stannite Ag2ZnGeS4
functional: r2SCANh
average volume per atom: 21.4 A^3/atom

Zr3TaNi2 in Fmm2, No. 42
functional: EAM (force field)
average volume per atom: 17.1 A^3/atom

L12 ZrPt3 in Pm-3m, -0.75% biaxial strain in the (001) plane
functional: DFT-LDA
average volume per atom: 15.5 A^3/atom
experiment: unstrained ZrPt3 (Pm-3m): volume 15.88 Å³/atom (diffraction)

Na2MgGeSe4 in I-4, No. 82, at 1 GPa
functional: optB86b-vdW
remark: doubtful: it relaxed to a cell whose proportions differ from the given one's by over 8%
average volume per atom: 25.7 A^3/atom

cubic perovskite strontium ferrate(IV) in Pm-3m, No. 221, +3% biaxial strain parallel to (110)
functional: r²SCAN
average volume per atom: 11.7 A^3/atom

ordered Sr0.5Ca0.5Sb2 in P-1, No. 2
functional: GGA-PBEsol
average volume per atom: 28.9 A^3/atom

Mg4NbBiN6 in Cm, No. 8
functional: PET-OMat-S+D3(BJ) (machine-learned potential)
average volume per atom: 13.8 A^3/atom

YSc2In3S6 in C2/m, No. 12
functional: MACE-MPA-0 (machine-learned potential)
average volume per atom: 24.1 A^3/atom

AgCu2PS4 in Pmn2_1, No. 31, +0.8% biaxial strain parallel to (001)
functional: r²SCAN
average volume per atom: 18.7 A^3/atom

Zr2VAl3 in R-3m, No. 166, under uniaxial strain of -2.4% in the [0001] direction
functional: HSE
remark: doubtful
average volume per atom: 17.6 A^3/atom

Cs2Ag2HfSe3S in P1, No. 1
functional: MACE-MPA-0 (machine-learned potential)
average volume per atom: 32.7 A^3/atom

AgSbSe in Pnma, No. 62
functional: SOGGA
average volume per atom: 28.0 A^3/atom

ordered AuBS0.5TeSe0.5 in C2, No. 5
functional: GGA-PBEsol
average volume per atom: 19.9 A^3/atom

Hf2TiN2 in R-3m, No. 166
functional: HSE12
average volume per atom: 12.9 A^3/atom

AgSnGaF6 in P312, -1% biaxial strain in the (11-20) plane
functional: DFT-LDA
average volume per atom: 14.4 A^3/atom

Cs2RbNbSe3Te in Cm, No. 8
functional: DFT-LDA
average volume per atom: 36.3 A^3/atom